Calculations on zinc-blende beryllium oxide with DD-RSH-CAM yield a computed E_g (direct) of 11.63 eV. As measured, BeO (wurtzite, P63mc) has a band gap of 10.6 eV.

Calculations on tetragonal Ba2Ca2As2O (I4/mmm) with HSE06 yield a computed E_g (direct) of 1.144 eV.